Computed values

| Formula | Symmetry | System | expt. | Method | Result |
|---|---|---|---|---|---|
| La$_{8}$O$_{8}$Te$_{3}$S | P4/mmm | - | - | SG4 | mean electron effective mass 0.56 m_e |
| Li$_{3}$MgRu$_{4}$Zn$_{4}$ | Cm | - | - | HSE | computed band gap 0.0 eV |
| zinc-blende cadmium(II) sulfide | F-43m | +3% strain applied along the [110] axis | unstrained CdS (F-43m): volume 24.81 Å³/atom (diffraction) | optB88-vdW | volume 27 Å³/atom |
| Fe2CoMn3 | P2/m | - | - | optB86b-vdW | net magnetic moment 0.0 μB/atom |